Computed values

Formula; Symmetry; Functional; Bulk elastic modulus [GPa]; lab value
Al5 Ni2; P6_3/mmc; SevenNet-l3i5 (machine-learned potential); 114; -
Ca1 Cd1 H4 O4; P2/m; PBE+D3(BJ); 44; -
Na4HF3; Pm-3m; PW91; 41; -
Al2AsSb; P3m1; PET-MAD-S 1.6 (machine-learned potential); 59; -
S2 Se2 Sn1 Zr1; Pm; MACE-MPA-0+D3(BJ) (machine-learned potential); 40; -
Co1 O5 Zn4; Immm; MACE-MPA-0 (machine-learned potential); 169; -
S1 Se1 Te2 Zn4; Pmm2; MACE-MPA-0 (machine-learned potential); 51; -
rock-salt MgSe; Fm-3m; DFT (r2SCAN); 67; bulk modulus 62.8 GPa (powder, energy-dispersive X-ray diffraction under pressure)
Ni1 Ru1 Si2; P4/mmm; PET-OMat-S (machine-learned potential); 208; -
Ge1 Si3 Sn2; P3m1; GFN1-xTB (tight binding); 66; -
Se; C2; r2SCAN+rVV10; 21; Se (P3221): bulk modulus 14.9 GPa (single crystal, high-pressure single-crystal X-ray diffraction)
Fe1 Ni1 Si2; P2_1; PET-OMat-S (machine-learned potential); 206; -
Al1 In5 P6; Pmm2; PET-OMat-S (machine-learned potential); 62; -
Pt2CuAl6; I4/mmm; DFT (PBE); 116; -
Cd3 Pb9 S5 Se1 Te6; Cm; PET-OMAD-S (machine-learned potential); 49; -
In1 O3 Ti1; R3c; SevenNet-0 (machine-learned potential); 127; -
Ge3 Si4 Sn1; Pm-3m; PET-OMAD-S (machine-learned potential); 83; -
C4 Nb3 Ta1; Pm-3m; DFT (r2SCAN); 319; -
Pb3HgSeTe3; Amm2; MACE-MPA-0 (machine-learned potential); 22; -
Cd3 Th1; P6_3/mmc; DFT (PBEsol); 78; -
Hf3ZrSi4C8; Cm; PET-MAD-S 1.6 (machine-learned potential); 175; -
Ag1 Ga1 O2; I-42d; MACE-MPA-0 (machine-learned potential); 91; Ag1 Ga1 O2 (delafossite, R-3m): bulk modulus 172 GPa (powder, high-pressure X-ray diffraction)
Cd1 Cl4 Li2; Fd-3m; PBE+D3; 33; -
N3 Nb1 Ta2; Amm2; DFT (PBEsol); 356; -